DFT results

K2AuAs in Cmcm, No. 63 by HSE06 with spin-orbit coupling => HSE06 band gap including spin–orbit coupling 1.44 eV, signed inversion gap at the HSE06 level (positive if normal, negative if inverted) 1.49 eV
CoTiO2(OH)3 in P1, No. 1 by r2SCAN+rVV10 => heat of formation -1.79 eV atom⁻¹
Tl4PbTe3 in I4/mcm, No. 140 by r2SCAN+rVV10 => magnetic moment per atom 0.00 μ_B/atom
LiScTe2 in R-3m, No. 166 by r2SCAN+rVV10 => magnetic moment per atom 0.00 μ_B/atom
La2TeO6 (lanthanum orthotellurate) in P21/c, No. 14, spin-paired calculation by r2SCAN+rVV10 => mean atomic volume 15.1 Å³ per atom
YRhPdP2 in I-4m2, No. 119 by r2SCAN meta-GGA => B_0 158 GPa
TaO(BO3) in Pmma by HSE06 hybrid DFT => calculated energy band gap 4.64 eV
Sc3MnSi3 in C2/m by DFT (PBE) => mean atomic volume 17.2 Å³ per atom
MgCl2·H2O in Pmn21, No. 31 by rev-vdW-DF2 => density ρ 2.02 g/cc
BaSrSn2N4 in I-4, No. 82 by r2SCAN meta-GGA => mean atomic volume 17.8 Å³ per atom
Na2BeH4 in P-3m1 by HSE06 hybrid DFT => calculated minimum direct band gap 5.96 eV
CsICl2 (cesium dichloroiodide) in Pbcn, No. 60 by r2SCAN+rVV10 => heat of formation -1.36 eV atom⁻¹ [observed: CsICl2 (R-3m): formation enthalpy -511 kJ/mol (powder, reaction calorimetry with aqueous silver nitrate)]
LiAuF4 in P-42c by r2SCAN meta-GGA => mean atomic volume 18.7 Å³ per atom [observed: LiAuF4 (C2/c): volume 12.22 Å³/atom (diffraction)]
TaP (tantalum phosphide) in P-6m2, No. 187 by DFT (PBE) => elastic shear modulus 125 GPa, Young's modulus 311 GPa
LaPt in P63/mmc, No. 194 by r2SCAN meta-GGA => mean atomic volume 26.6 Å³ per atom
KAlH4 (potassium alanate) in C2/c, No. 15 by DD-RSH-CAM => calculated energy band gap 7.59 eV
Fe2Co3 in Pnma, No. 62 by DFT (PBE) => mean atomic volume 11.4 Å³ per atom
LiYFeH6 in F-43m, No. 216 by r2SCAN meta-GGA => mean atomic volume 8.1 Å³ per atom
Ti4Ni7In4 in P-43m, No. 215 by r2SCAN meta-GGA => heat of formation -0.34 eV atom⁻¹
double perovskite NaBa2ReO6 by r2SCAN+rVV10 => density ρ 6.85 g/cc, formation energy ΔE_cp relative to the most competing phases -107 meV atom⁻¹, cohesion energy 5.67 eV atom⁻¹
FeAlF6 in Fm-3m, No. 225 by r2SCAN+U => density ρ 3.15 g/cc, formation energy ΔE_cp relative to the most competing phases 26 meV atom⁻¹
WPN3 in P31m, No. 157 by r2SCAN meta-GGA (remark: the magnetic order is undecided) => largest local moment 1.23 Bohr magnetons, saturation magnetisation μ_0M_s 0.13 T, absolute DOS spin polarization at E_F 70 %, lowest energy among non-FM spin configurations, referenced to FM -15 meV per magnetic atom
K2AgF4 in I4/mmm by r2SCAN meta-GGA => heat of formation -2.11 eV atom⁻¹
AgAl3Te5 in P-4 by HSE06 hybrid DFT => calculated minimum direct band gap 1.49 eV